Computed values

CsPSSe2 (#71), -1.6% uniaxial deformation along [100]
functional: DFT (r2SCAN)
energy relative to the unstrained cell: 0.768 meV/atom
uniaxial stress, positive in tension: -0.470 GPa

Sc2TeSe3 (Cm)
functional: hybrid DFT (HSE06)
theoretical band gap: 0.00 eV

rhombohedral Ca3SiO5 (R3m), +1% uniaxial strain along [0001], other dimensions held
functional: DFT (r2SCAN)
energy relative to the unstrained cell: 0.721 meV/atom
uniaxial stress, positive in tension: 1.681 GPa

AlLa2Y (#123), lattice fixed to that of MgLa2Y
functional: DFT-PBEsol
lowest optical phonon at the zone centre (negative if imaginary): -35.21 cm⁻¹

elpasolite K2NaInF6
functional: PBEsol+D3
highest zone-centre vibration of the computed cell: 523.2 cm⁻¹

wurtzite GaAs (#186), shear strain of +2.25% between the [0001] and [11-20] directions
functional: DFT (LDA)
remark: without LO-TO splitting
highest zone-center phonon: 275 cm⁻¹
measured: GaAs (P63mc): highest zone-centre phonon 267 cm⁻¹ (nanostructure, Raman scattering at room temperature)

Sr2CaSbCl3 (#123)
functional: DFT-PBEsol
theoretical band gap: 1.47 eV

Sr2AuAl (#160)
functional: r2SCAN+rVV10
formation energy: -0.49 eV per atom